Simulation summary

Fe7Ni2 in P-3m1 was studied in r2SCAN meta-GGA, where its total magnetic moment per atom equals 2.37 μ_B/atom.

the Ta-Ni-Ga compound Ta<sub>2</sub>Ni<sub>3</sub>Ga in P6<sub>3</sub>/mmc was studied in r2SCAN meta-GGA, where its density equals 12.73 g cm⁻³, its formation energy with respect to competing phases equals 32 meV/atom, its energy of cohesion equals 5.79 eV atom⁻¹ and its N(E<sub>F</sub>) equals 0.97 per eV per atom.

ISb in C2/m was studied in r2SCAN+rVV10, where its total magnetic moment per atom equals 0.00 μ_B/atom.

Within r2SCAN meta-GGA, the (011) face of Mg-Co-Ni compound MgCoNi in Amm2 is found to have a surface formation energy of 1.61 J/m².

MnRhBe2 in Fm-3m was studied in r2SCAN meta-GGA, where its shear modulus G equals 103 GPa and its E equals 258 GPa.

CCl<sub>2</sub>N<sub>2</sub>Sr<sub>2</sub> in C2/m was studied in r2SCAN meta-GGA, where its atomic volume equals 21.2 Å3/atom. In the lab, it shows a volume of 20.98 Å³/atom (diffraction).

C6H6O8N4 in P-1 was studied in r2SCAN+rVV10, where its shear modulus G equals 11 GPa and its E equals 27 GPa.

the Mo-Zn compound MoZn<sub>7</sub> in Fm-3m was studied in r2SCAN meta-GGA, where its shear modulus G equals 52 GPa and its E equals 135 GPa.

Within the RPA on the volume (on r2SCAN's orbitals), GaCu2BS4 in I-4, tetragonal is found to have an equilibrium volume V<sub>0</sub> within the random phase approximation (RPA) of 16.20 Å3/atom.

Within derived from G0W0 from HSE06, the aluminum tantalum oxide AlTa<sub>3</sub>O<sub>9</sub> in C2/c is found to have an E<sub>g</sub>(G0W0) − E<sub>g</sub>(HSE06) of 1.15 eV.

pyrochlore O<sub>7</sub>Sc<sub>2</sub>Si<sub>2</sub> was studied in derived from DFT (r2SCAN), where its band gap of the r2SCAN starting point for G0W0 equals 4.35 eV.

the Co-Ni-Ga compound CoNiGa<sub>2</sub> in Fm-3m was studied in r2SCAN meta-GGA, where its atomic volume equals 11.9 Å3/atom.

the sodium iron germanide NaFe<sub>6</sub>Ge<sub>6</sub> in Immm was studied in r2SCAN meta-GGA, where its atomic volume equals 13.9 Å3/atom.

the lead nickel fluoride PbNiF<sub>6</sub> in R-3 was studied in the RPA on the spins' coupling (on r2SCAN+U's orbitals) (remark: too small to rank the orders), where its RPA ferromagnetic stabilization energy equals -2 meV per magnetic atom.

Within r2SCAN meta-GGA, the Ti-Co-Sn compound Ti<sub>2</sub>Co<sub>3</sub>Sn<sub>2</sub> in R3m is found to have an atomic volume of 15.2 Å3/atom.

Within r2SCAN meta-GGA, the Y-Mg-Pd compound YMg<sub>4</sub>Pd<sub>15</sub> in P4/mmm is found to have an enthalpy of formation of -0.54 eV atom⁻¹.

the V-Zn compound V<sub>4</sub>Zn in I4/mmm was studied in derived from ABINIT (r2SCAN) and from the RPA on formation and cohesion (on r2SCAN's orbitals), where its RPA correction to the DFT formation energy equals 0.085 eV atom⁻¹.

The (31-1) face of strontium ruthenium oxide Sr<sub>2</sub>Ru<sub>3</sub>O<sub>8</sub> in C2/m was studied in r2SCAN meta-GGA, where its surface formation energy equals 0.93 J/m².

the lithium cobalt oxide LiCo<sub>2</sub>O<sub>4</sub> in C2/c was studied in r2SCAN+U, where its K<sub>0</sub> equals 162 GPa.

Within r2SCAN, at 300 K with vibrations, the Mn-Co-Ga compound Mn<sub>3</sub>Co<sub>3</sub>Ga<sub>2</sub> in R3m is found to have a r2SCAN volume at 300 K including vibrational effects of 12.30 Å3/atom.

Heusler AlCo<sub>2</sub>V was studied in r2SCAN meta-GGA, where its highest magnetic moment on any atom equals 1.12 Bohr magnetons, its saturation magnetisation μ_0M_s equals 0.50 T, its magnitude of the spin polarisation of the Fermi-level density of states equals 100 % and its FM stabilisation energy against the most favourable competing order equals 99 meV per magnetic atom. In experiments on it, the ordered moment is 0.92 μB (for Co) and the saturation moment per atom is 0.412 μB (L2_1/B2, partial B2 disorder).

Within r2SCAN meta-GGA, the Mn-Al compound Mn<sub>4</sub>Al<sub>3</sub> in I4/mmm (treated as non-magnetic) is found to have an atomic volume of 11.8 Å3/atom.

Within r2SCAN+U, MnGaF5 in C2/c is found to have a shear modulus G of 36 GPa and an E of 95 GPa.

The (100) surface of Gd3Os in Pnma was studied in r2SCAN meta-GGA, where its surface formation energy equals 1.07 J/m².

CuBC4N4 in P-43m was studied in HSE06 hybrid DFT, where its theoretical band-gap energy equals 4.83 eV.

MgBeSi2P4 in I-4 was studied in r2SCAN meta-GGA, where its total magnetic moment per atom equals 0.00 μ_B/atom.

Within r2SCAN meta-GGA, the lithium calcium antimonide LiCaSb in Pnma is found to have a total magnetic moment per atom of 0.00 μ_B/atom.

cubic CuLaO<sub>3</sub> was studied in r2SCAN+U, where its shear modulus G equals 111 GPa and its E equals 278 GPa.

The (01-12) surface of Ta3Mn7FeAl in P3m1 was studied in r2SCAN meta-GGA, where its surface formation energy equals 2.25 J/m².

Within r2SCAN meta-GGA, the (111) face of rubidium silver telluride RbAg<sub>3</sub>Te<sub>2</sub> in C2/m is found to have a surface formation energy of 0.24 J/m².

the magnesium zinc oxide Mg<sub>2</sub>ZnO<sub>3</sub> in Imm2 was studied in r2SCAN+rVV10, where its K<sub>0</sub> equals 135 GPa.

Within r2SCAN+rVV10, CaZnSiO4·H2O in Cc is found to have a total magnetic moment per atom of 0.00 μ_B/atom.